Simulation summary

Crystal  Symmetry  Case  Method  Volume per atom [Å^3/atom]  expt.
delta′-NbN  P63/mmc  started as NiAs type  DFT (PBE)  10.9  volume 10.55 Å³/atom (diffraction)
Ni₃PO₄F₃  R3  -  PBE+U  14.8  -
Al₆P₅As  P4̄m2  -  PBE+D3(BJ)  20.9  -
SrMgS₂  R3̄m  -  revPBE  23.1  -
CuGa₂SiN₄  P6̄m2  -  PET-MAD-S 1.6 (machine-learned potential)  10.3  -
Nb7Co6  R-3m  -1.5% biaxial strain in the (0001) plane  DFT (PBE)  14.1  -
Pt  Fm-3m  -  r2SCAN meta-GGA  15.3  volume 15.09 Å³/atom (diffraction)
BaSrCoNiO5  Pmmm  at 8 GPa  DFT-LDA  11.5  -
Ba₃SrRu₂O₉  P3̄m1  -  SevenNet-0 (machine-learned potential)  15.5  -
Au₃In₃N₂Sb₂  P4mm  at 0.5 GPa  DFT (PBEsol)  20.0  -
L12 PtAu₃  -  -  MACE-MPA-0 (machine-learned potential)  17.4  -
MnFe₂Pt₄Ni₅  Pmm2  -2% biaxial strain in the (100) plane  SevenNet-l3i5 (machine-learned potential)  12.6  -
MnGe₃S₂Se₂  Imm2  -1.5% biaxial strain in the (001) plane  MACE-MPA-0 (machine-learned potential)  20.3  -
A15 Nb3Sn  Pm-3n  -  PET-MAD-S 1.6 (machine-learned potential)  18.8  volume 18.49 Å³/atom (diffraction)
WMo₂S₆  P3m1  -1% uniaxial strain along [11-20]  PET-OMAD-S+D3(BJ) (machine-learned potential)  16.2  -
Mo2CSi  R-3m  -  r2SCAN meta-GGA  12.9  -